DFT results

Q: What does r²SCAN+rVV10, for its lowest face give for 4H-NbSe2 in No. 187?
A: The surface energy is 0.19 J/m2 and the Φ is 5.63 eV.
Measurements on NbSe2 (P63/mmc) find a work function of 5.9 eV.

Task: estimate the r²SCAN, for its lowest face result for AgSn2Te3 (silver tin telluride) in No. 164.
Answer: surface energy 0.24 J/m2 and Φ 4.73 eV

Q: What does r²SCAN, for its lowest face give for the Pt-Al compound Pt2Al in No. 51?
A: The surface energy is 1.75 J/m2 and the Φ is 5.17 eV.

Q: What does r²SCAN, for its lowest face give for dolomite-type BaTi(BO3)2 in R-3?
A: The surface energy is 0.64 J/m2 and the ionisation energy (IE) for this crystal face is 6.17 eV.

Task: estimate the r²SCAN+rVV10, for its lowest face result for the Sr-Ni-Sn compound SrNi4Sn2 in No. 140.
Answer: surface energy 1.33 J/m2 and Φ 3.93 eV

Q: What does r²SCAN, for its lowest face give for Cu5ZnP (copper zinc phosphide) in No. 123?
A: The surface energy is 0.94 J/m2 and the Φ is 5.12 eV.

Task: estimate the r²SCAN+rVV10, for its lowest face result for Sr2SnBi2 in Immm.
Answer: surface energy 0.54 J/m2 and Φ 3.49 eV

Task: estimate the r²SCAN+rVV10, for its lowest face result for Sc3AsTe2 in No. 166.
Answer: surface energy 0.91 J/m2 and Φ 3.76 eV